CdZn3S3Te (Cm, no. 8); PET-OMAD-S (machine-learned potential) (remark: without LO-TO splitting); top zone-centre optical mode 305 1/cm
GeSe (Pmn21); optB88-vdW (remark: without LO-TO splitting); top zone-centre optical mode 156 1/cm; vs expt.: GeSe (gamma, hexagonal layered, P63mc): highest zone-centre phonon = 269 cm⁻¹ (Raman spectroscopy)
stannite Cu2HgSnS4, +1.5% biaxial (001) strain at constant perpendicular cell length; MACE-MPA-0 (machine-learned potential) (remark: without LO-TO splitting); top zone-centre optical mode 303 1/cm
TiTaPtAl5 (P4/mmm, no. 123); SevenNet-l3i5 (machine-learned potential) (remark: without LO-TO splitting); top zone-centre optical mode 321 1/cm
Ba2CN2Br2 (C2/m, no. 12), -1.5% biaxial (001) strain at constant perpendicular cell length; r²SCAN+D4 (remark: without LO-TO splitting); top zone-centre optical mode 2019 1/cm
brookite (titanium dioxide), sheared by +4.5% between the [100] and [001] axes; GFN1-xTB (tight binding) (remark: without LO-TO splitting); top zone-centre optical mode 745 1/cm; vs expt.: unstrained TiO2 (rutile, P42/mnm): highest zone-centre phonon = 826 cm⁻¹ (B2g, highest Raman-active mode)
rubidium hexabromotitanate(IV) (I4/m, no. 87), in the Rb2ZrBr6 lattice; r²SCAN (remark: without LO-TO splitting); top zone-centre optical mode 251 1/cm
In2B3N5 (I-4m2), at 2 GPa; PET-OMat-S (machine-learned potential) (remark: without LO-TO splitting); top zone-centre optical mode 1027 1/cm
SrCO3 (R3m); GGA-PBEsol (remark: without LO-TO splitting); top zone-centre optical mode 1425 1/cm; vs expt.: SrCO3 (Pnma): highest zone-centre phonon = 1546 cm⁻¹ (298 K, Raman spectroscopy)
LiInP (P-3m1, no. 164); GGA-PBEsol (remark: without LO-TO splitting); top zone-centre optical mode 368 1/cm
CsCaCuSe2 (Cmme, no. 67); GGA-PBEsol (remark: without LO-TO splitting); top zone-centre optical mode 318 1/cm
Cd2Hg4Se3S3 (P1); GGA-PBEsol (remark: without LO-TO splitting); top zone-centre optical mode 275 1/cm
CoSn2 (I4/mcm), -1.5% uniaxial strain along [110]; CHGNet 0.3.0 (machine-learned potential) (remark: without LO-TO splitting); top zone-centre optical mode 125 1/cm
In2GaNSb2 (P-4m2); GGA-PBEsol (remark: without LO-TO splitting); top zone-centre optical mode 368 1/cm
RbLiZnF6 (P312), +0.75% uniaxial strain along [0001]; PET-OMAD-S (machine-learned potential) (remark: without LO-TO splitting); top zone-centre optical mode 470 1/cm
rock-salt SnTe (Fm-3m), +3% uniaxial strain along [110]; GGA-PBEsol (remark: doubtful: the k-mesh, or the interpolation on it, may be too coarse; without LO-TO splitting); top zone-centre optical mode 39 1/cm; vs expt.: unstrained SnTe (rock salt, Fm-3m): zone-centre TO phonon = 3.2 meV (4 K)